Within HSE06, melilite-type Sr₂MnGe₂OS₆ is found to have a computed minimum direct energy gap of 3.46 eV. As measured, it has a band gap of 3.2 eV (powder, diffuse reflectance).